First-principles data

r²SCAN gives NaCrOF$_{2}$ in #62 a volume of 10.9 Å³ per atom.
r²SCAN gives KNi$_{3}$As$_{2}$ in #12 a volume of 17.6 Å³ per atom.
r2SCAN+rVV10 gives ordered AgTa$_{0.5}$Nb$_{0.5}$S$_{2}$ in #156 a volume of 17.9 Å³ per atom.
r²SCAN gives CsKCrI5 in P42mc a volume of 46.2 Å³ per atom.
r²SCAN gives NaMn$_{2}$AsS in #107 a volume of 21.5 Å³ per atom.
Measurements on Se2O4 (P42/mbc) find a volume of 14.58 Å³/atom (139 K, diffraction). r2SCAN+D4 predicts that Se$_{2}$O$_{4}$ in #2 has a volume of 15.1 Å³ per atom.
r2SCAN+rVV10 gives ordered Cs$_{0.5}$Rb$_{0.5}$AuCl$_{3}$ in #119 a volume of 28.5 Å³ per atom.
r²SCAN predicts that TaZn5Ga3 in Cmcm has a volume of 14.9 Å³ per atom.